First-principles data

Task: estimate the r2SCAN meta-GGA result for Sn2Sc4N (space group I4/mmm, #139).
Answer: atomic volume 20.4 Å^3/atom

Task: estimate the HSE06 hybrid DFT result for AlZnPS (space group R3m, #160).
Answer: theoretical direct band gap 3.14 eV

Q: What does r2SCAN+rVV10, against HSE06's band edges give for the N_Se defect in 3R-molybdenum(IV) selenide?
A: The acceptor level above the VBM is 0.26 eV and the deepest defect level measured from the nearest band edge is 0.26 eV.

Q: What does r2SCAN+rVV10 give for the (2 0 -1) face of In7Pt4La3 (space group C2/m, #12)?
A: The E_vac − E_F is 3.97 eV.

Q: What does r2SCAN+rVV10 give for TaCu2RbTe4 (space group Ama2, #40)?
A: The flatness of the equilibrium crystal habit is 1.98, the largest {hkl} Wulff area fraction is 38 %, the average surface energy of the equilibrium crystal shape is 0.34 J m⁻² and the E_f of a 5 nm nanoparticle is -0.430 eV per atom.

In experiments on AgInTe2 (I-42d), the smallest direct gap is 1.12 eV (300 K, absorption).
Task: estimate the HSE06 hybrid DFT result for AgInTe2 (space group I-42d).
Answer: theoretical direct band gap 0.99 eV

Experimentally, CrMnNaF6 (P321) has a volume of 12.98 Å³/atom (diffraction).
Q: What does r2SCAN+U give for CrMnNaF6 (space group P321, #150)?
A: The atomic volume is 12.9 Å^3/atom.

Task: estimate the r2SCAN+rVV10 result for the (1 1 0) face of SnCdTl2S4 (space group I-42m, #121) (remark: may be polar).
Answer: surface formation energy 0.74 J m⁻²

Task: estimate the r2SCAN meta-GGA result for RhZr (space group Cmcm, #63).
Answer: ΔE_f -0.87 eV per atom

Task: estimate the G₀W₀@r2SCAN, with the vacuum from r2SCAN result for the (1 0 1) face of Nd3SbO7 (space group Cmcm, #63) (remark: 4f levels left out).
Answer: EA (G0W0, most stable surface) 2.13 eV and G0W0 ionization potential of the most stable surface 7.28 eV

Q: What does r2SCAN+rVV10 give for BiPt3Ba6 (space group P21/m, #11)?
A: The mass per unit volume is 7.07 g cm⁻³, the decomposition energy (negative if stable) is 41 meV per atom, the cohesive energy is 4.25 eV per atom and the DOS at the Fermi level is 0.48 per eV per atom.

Q: What does r2SCAN meta-GGA give for WTi2 (space group P-3m1, #164)?
A: The largest site-resolved magnetic moment is 0.44 μB, the magnetisation μ_0M is 0.00 T, the Fermi-level spin polarization magnitude is 0.00 % and the energetic preference for ferromagnetism over the lowest-lying alternative ordering is -10 meV per magnetic atom.

Task: estimate the r2SCAN meta-GGA result for the (11-20) face of Ni15Fe2Ca2 (space group R-3m, #166).
Answer: surface formation energy 1.97 J m⁻²

Q: What does r2SCAN meta-GGA give for the (11-22) face of CrY7Lu8O24 (space group P-3m1, #164)?
A: The surface formation energy is 1.39 J m⁻².

Q: What does r2SCAN, against HSE06's band edges give for Pb on Se's site in Be4Te3Se (space group P-4m2)?
A: The donor energy level below the bottom of the conduction band is 1.86 eV, the acceptor level above the VBM is 1.64 eV and the deepest defect level measured from the nearest band edge is 0.99 eV.

Q: What does r2SCANh give for Rb2Zn5As4 (space group Cmcm)?
A: The theoretical energy gap is 1.05 eV.

Q: What does r2SCAN meta-GGA give for Al5Cu5Sr2 (space group Cmmm, #65)?
A: The transport spin polarization (negative if minority spins dominate) is 0.00 %, the lowest Drude plasma frequency in any crystal direction is 4.39 eV, the ω_p (maximum over directions) is 5.27 eV, the resistivity–mean free path product is 14.4 10⁻¹⁶ Ω m², the resistivity–mean free path product along the most favorable axis is 13.1 10⁻¹⁶ Ω m² and the resistivity × electron MFP, worst axis is 16.2 10⁻¹⁶ Ω m².

Q: What does r2SCAN meta-GGA give for Hf3MnFe8 (space group P3m1)?
A: The theoretical energy gap is 0.00 eV.

Task: estimate the r2SCAN meta-GGA result for the (1 0 0) face of SnGa2MgAs4 (space group I-4, #82).
Answer: r2SCAN energy change on adsorption of H2 without dissociation -0.10 eV

Q: What does r2SCAN meta-GGA give for the (100) surface of Pt3Bi4Te2 (space group P21) (remark: on the BiTe side of (100), O next to Bi, H to Pt)?
A: The r²SCAN barrier height E_b for dissociative chemisorption of gaseous H2O is 0.93 eV, the dissociation barrier of adsorbed H2O (r2SCAN) is 1.16 eV, the DFT-r2SCAN transition-state energy for bond cleavage in H2O is 0.925 eV and the r2SCAN dissociative adsorption energy of H2O (adjacent fragments) is 0.67 eV.

Task: estimate the r2SCAN meta-GGA result for CuPdHf4 (space group P4/mmm, #123).
Answer: ΔE_f -0.33 eV per atom

Task: estimate the r2SCAN meta-GGA result for Hg2Pd3K (space group P6/mmm, #191).
Answer: B_0 79 GPa

As measured, NiO (Fm-3m) has an ionisation energy of 5.4 eV and an electron affinity of 1.8 eV.
Q: What does HSE06, as a correction to r2SCAN+U+rVV10 give for the (1 0 0) face of rock salt nickelous oxide?
A: The HSE06 ionisation potential (IP) is 5.73 eV and the HSE06 electron affinity of the most stable surface is 1.19 eV.

Task: estimate the r2SCAN+rVV10 result for TcCd15Hg8Se16S8 (space group P1, #1).
Answer: ΔE_f -0.51 eV per atom

Q: What does r2SCANh give for Na32Mn7HfO32 (space group P1)?
A: The net spin moment is 0.29 Bohr magnetons per atom.

Q: What does r2SCAN meta-GGA give for Co2Pr2I (space group P63/mmc, #194) (remark: 4f moments left out; the magnetic order is undecided)?
A: The net spin moment is 0.52 Bohr magnetons per atom.

Task: estimate the DFT-LDA result for the (0001) face of AlWSi (space group P3212, #153).
Answer: E_vac − E_F 4.56 eV

Q: What does HSE06 hybrid DFT give for ordered Mg0.5Zn0.5Te (space group P3m1, #156)?
A: The theoretical energy gap is 2.21 eV.

Task: estimate the r2SCAN meta-GGA result for CrGdTeO6 (space group P-31c, #163).
Answer: atomic volume 12.5 Å^3/atom

Q: What does G₀W₀@r2SCAN give for Ruddlesden-Popper Fe2Sr3O6 (start: r²SCAN)?
A: The G0W0 quasiparticle band gap (r2SCAN starting point) is 2.75 eV, the minimum direct quasiparticle gap within a single spin channel (G_0W_0, r²SCAN starting point) is 2.90 eV, the energy separation between spin-up and spin-down conduction band edges from one-shot GW on r2SCAN is 0.00 eV and the VBM spin splitting from G0W0 with an r2SCAN starting point is 0.00 eV.

Task: estimate the r2SCANh result for ordered Ba0.75Sr0.25Zr0.0625Ti0.9375O3 (space group R3m, #160).
Answer: theoretical band gap including spin-orbit coupling 3.61 eV, mass per unit volume 5.82 g cm⁻³ and decomposition energy (negative if stable) 7 meV per atom

Q: What does HSE06 hybrid DFT give for Cs2Zr(BO3)2 (space group R-3m)?
A: The theoretical direct band gap is 5.19 eV and the theoretical band gap including spin-orbit coupling is 5.19 eV.